When TiNbCAs [P63mc] is calculated with r2SCAN-L, the cell volume per atom is 13.9 Å³ per atom. We ran DFT (r2SCAN) on LaTaC2 [R-3m] and found that its calculated energy band gap is 0.00 eV. When Ga2Se2Te [I41md] (+0.5% uniaxial strain along [001]) is calculated with DFT-PBEsol, the lowest zone-center optical phonon frequency (negative if imaginary) is 38.57 cm^-1, the average high-frequency dielectric constant is 7.310, the directionally averaged long-wavelength refractive index is 2.704 and the birefringence n∥ − n⊥ relative to the optic axis is -0.119. When SrRhCl6 [R-3m] is calculated with DFT (r2SCAN) (remark: doubtful: it relaxed to a cell whose proportions differ from the given one's by over 8%), the lowest zone-center optical phonon frequency (negative if imaginary) is -43.99 cm^-1. We ran DFT-PBEsol on Al2Si2O7 [C2/m] and found that its cell volume per atom is 9.8 Å³ per atom. We ran PET-OMAD-S (machine-learned potential) on alpha-cristobalite germania (+0.75% uniaxial strain along [100]) and found that its total energy per atom referenced to zero strain is 0.092 meV atom⁻¹ and its tension-positive uniaxial stress is 0.282 GPa. We ran r2SCAN+SOC on Mg6GaAl [P4/mmm] (remark: doubtful: the k-mesh, or the interpolation on it, may be too coarse) and found that its density of states within about 0.2 eV of the Fermi energy is 0.370 states/eV per atom. When Li2PbI4 [C2/m] is calculated with hybrid DFT (HSE06), the calculated energy band gap is 3.36 eV. When Zr3Se3S2Te [P1] is calculated with r2SCAN+rVV10, the crystallographic density Dx is 4.976 g/cm3, the mean nearest-neighbor separation is 2.640 Å, the cell length a is 6.549 Å, the unit-cell parameter b is 6.550 Å, the lattice parameter c is 7.303 Å and the ⟨d⟩ from the Zr site to its 6 NNs is 2.686 Å. We ran DFT (r2SCAN) on InAuNiSn [P3m1] and found that its cell volume per atom is 19.5 Å³ per atom. When Ag2GaScS4 [I-4] is calculated with DFT (r2SCAN), the average electron effective mass is 0.93 m_0. When wurtzite indium(III) antimonide is calculated with PBEsol+D3(BJ), the cell volume per atom is 33.5 Å³ per atom. In the lab, InSb (F-43m) shows a volume of 33.98 Å³/atom (diffraction). We ran WC on CaZnBr2 [R-3m] (remark: without LO-TO splitting) and found that its ω_max(Γ) is 257 cm^-1. When Ba2CuAuO4 [P4/mmm] (-3% biaxial strain in the (100) plane, other dimensions held) is calculated with DFT (r2SCAN), the magnetization M is 0.05 μ_B/atom. We ran LC-ωPBE on Sr4Al6O12Te [I-43m] and found that its calculated Eg (direct) is 8.679 eV. We ran DFT (r2SCAN) on TaTiMn [Imma] and found that its crystallographic density Dx is 10.57 g/cm3, its mean nearest-neighbor separation is 2.595 Å, its cell length a is 4.946 Å, its unit-cell parameter b is 5.242 Å, its lattice parameter c is 6.878 Å and its ⟨d⟩ from the Ti site to its 6 NNs is 2.534 Å. We ran PET-OMat-S (machine-learned potential) on LaCd3Al2 [P6/mmm] and found that its C44 is 24.67 GPa, its Poisson's ratio (Voigt–Reuss–Hill average) is 0.337, its longitudinal wave velocity of the polycrystalline aggregate is 3.616 km/s, its aggregate shear-wave velocity VS is 1.794 km/s and its Debye temperature from elastic wave velocities is 210.4 K. When KNa2P [Pmmn] is calculated with DFT (r2SCAN), the enthalpy of formation is -0.41 eV atom⁻¹. We ran DFT (LDA) on BaY3Pd [Pm-3m] and found that its density of states within about 0.2 eV of the Fermi energy is 1.498 states/eV per atom, its GH is 20.65 GPa, its E_Hill is 54.28 GPa, its C11 is 86.10 GPa, its C12 is 30.11 GPa and its C44 is 16.81 GPa. When CsRbO2Cl [Cm] is calculated with DFT (r2SCAN), the density of states within about 0.2 eV of the Fermi energy is 1.836 states/eV per atom. When Cu2AgZn [P4/mmm] (on the lattice of Pd2AgZn) is calculated with hybrid DFT (HSE06), the lowest zone-center optical phonon frequency (negative if imaginary) is 92.97 cm^-1. When barium hexafluorotitanate (BaTiF6) [Fm-3m] is calculated with HSEsol (remark: doubtful), the average electron effective mass is 4.25 m_0. When YNbN2 [P63/mmc] (+3% biaxial strain in the (0001) plane) is calculated with DFT (r2SCAN), the lowest zone-center optical phonon frequency (negative if imaginary) is 109.4 cm^-1. When Fe3AlNi2 [P3m1] is calculated with DFT (r2SCAN), the enthalpy of formation is -0.01 eV atom⁻¹. We ran TASK on scandium aluminate (ScAlO3) [R-3] (remark: doubtful) and found that its mh* (harmonic average over directions) is 2.198 m_0. When MgHgZn2Te4 [Cm] is calculated with DFT-PBEsol, the bulk modulus B0 is 44 GPa. When Sn2TaSe4Te2 [C2/m] (-0.5% biaxial strain in the (001) plane) is calculated with rVV10, the density of states within about 0.2 eV of the Fermi energy is 0.503 states/eV per atom, the total energy per atom referenced to zero strain is 0.217 meV atom⁻¹ and the average in-plane stress (σxx + σyy)/2 (tensile > 0) is -0.259 GPa. When PtSn4 [Ccce] is calculated with DFT-PBEsol, the density of states within about 0.4 eV of the Fermi energy is 0.346 states/eV per atom. We ran OFR2 on PdAl4Si [R-3m] and found that its cell volume per atom is 17.4 Å³ per atom. When CdAlGeN3 [P21] is calculated with SevenNet-l3i5 (machine-learned potential), the enthalpy of formation is -0.49 eV atom⁻¹. We ran HSEsol on AgSeO3 [P21/m] (remark: without LO-TO splitting) and found that its ω_max(Γ) is 861 cm^-1. When Y2AsTe [R3m] is calculated with SevenNet-0 (machine-learned potential), the enthalpy of formation is -1.47 eV atom⁻¹.